Computed values

According to PBEsol+D3(BJ), ordered Ga<sub>0.2</sub>Al<sub>0.8</sub>P (I-4, No. 82) has a calculated bandgap of 1.47 eV.

According to HSE, In<sub>2</sub>C<sub>3</sub>N<sub>6</sub> (C2/m, No. 12) (on the lattice of Y2C3N6) has a calculated bandgap of 1.34 eV.

At the HSE level, RuSn (Pm-3m, No. 221) shows a calculated bandgap of 0.00 eV.

At the optB86b-vdW level, Cd<sub>2</sub>MnI<sub>6</sub> (P-31m, No. 162) shows a calculated bandgap of 1.28 eV.

At the PBEsol+DMFT level, La<sub>2</sub>Ni<sub>2</sub>GeAs (P-6m2, No. 187) shows a calculated bandgap of 0.00 eV.

According to vdW-DF2, Fe<sub>4</sub>BiAs (Imma, No. 74) has a calculated bandgap of 0.00 eV.

At the HSE level, Ti<sub>4</sub>InAlC<sub>2</sub> (P-6m2, No. 187) shows a calculated bandgap of 0.00 eV.

According to HSE, WTlOI3Br (Cm) has a calculated bandgap of 0.00 eV.

According to GGA-PBEsol, LuTiSn (P4/nmm) has a calculated bandgap of 0.00 eV.

According to HSE, NaGeNO (Pmmn) has a calculated bandgap of 2.77 eV.

At the HISS level, AuGaTe<sub>2</sub> (I-42d, No. 122) shows a calculated bandgap of 0.69 eV.

At the GFN1-xTB (tight binding) level, pyrite-type SiN<sub>2</sub> (+2% uniaxial strain along [111], other dimensions held) shows a calculated bandgap of 6.83 eV.

According to HSE, ordered GeI<sub>0.75</sub>Br<sub>1.25</sub> (Cm, No. 8) has a calculated bandgap of 2.73 eV.

At the r2SCAN+D3(BJ) level, GaAlSeS (P3m1, No. 156) (-3% biaxial strain in the (0001) plane, other dimensions held) shows a calculated bandgap of 1.58 eV.

According to evGW0@r2SCAN, KRbAl<sub>2</sub>Se<sub>4</sub> (Pm, No. 6) (on the lattice of KRbAl2S4) has a calculated bandgap of 4.69 eV.

According to DFT-LDA, AlPtS2 (R-3m) has a calculated bandgap of 0.00 eV.

According to M06-SX, InAlAsSb (Pmm2) (at 0.5 GPa) has a calculated bandgap of 0.93 eV.

According to r2SCAN+D3(BJ), Zr<sub>3</sub>TiP<sub>2</sub>Se<sub>4</sub> (Pm, No. 6) has a calculated bandgap of 0.00 eV.

At the rVV10 level, AsSb3Se3Te3 (Pm) (remark: doubtful: the gap is so narrow that the bands may be crossed or inverted) shows a calculated bandgap of 0.13 eV.

At the HSE level, In3GaAs4 (P-4m2) shows a calculated bandgap of 0.51 eV. As measured, In0.75Ga0.25As (alloy, F-43m) has a band gap of 0.57 eV (12 K, band-to-band photoluminescence peak).

At the r²SCAN level, YSeO (Cmce, No. 64) (on the lattice of YSO) shows a calculated bandgap of 0.42 eV.

At the GGA-PBEsol level, BeZn<sub>2</sub>CdSeTe<sub>3</sub> (Pm, No. 6) shows a calculated bandgap of 0.82 eV.

According to GW (G0W0@r2SCAN), ZrMo2O8 (C2/c) (+1% uniaxial strain along [100]) has a calculated bandgap of 4.58 eV.

At the GW (G0W0@PBE) level, In<sub>5</sub>Ga<sub>2</sub>P<sub>5</sub>As<sub>2</sub> (R3m, No. 160) (at 3 GPa) shows a calculated bandgap of 1.03 eV.